First-principles data

formula, space group, case, method, remark, maximum local spin moment [μB], experiment
MnZn2N3, Cmc21, "(110) surface, 9.4 Å film", HSE06, not the ground state; doubtful: the result may have an error that comes from the set-up or the analysis, 2.090, -
Cs2NiP2S6, P21/c, -, r2SCAN, -, 1.454, -
copper(II) tantalate (CuTa2O6), P-1, "(0 0 1) slab, t_film = 17.8 Å", HSE06, not the ground state, 0.781, -
Na5MoNO4, Cmcm, "S_N, 1-in-4 replacement", PBEsol, doubtful: two programs disagree under PBEsol, 0.465, -
LuH2O2Cl, Pnma, "N_O (site 1 of 2), 1-in-16 replacement", r2SCAN+D3(BJ)-ATM, doubtful: the result may have an error that comes from the set-up or the analysis, 0.267, -
Mg2MnI3Br3, P1, -, HSE06, -, 4.549, -
triclinic CuWO4, P-1, "Re substituting for Cu, 1 in 4", r2SCAN+rVV10, "not the ground state; doubtful: differences from other cells or methods may come from unequal k-meshes, smearings or other settings", 1.596, -
tetragonal spinel GeCu2O4, -, -, BEEF-vdW, -, 0.581, "ordered moment = 0.89 μB (for Cu, roughly, at 2 K, by neutron diffraction, on a powder)"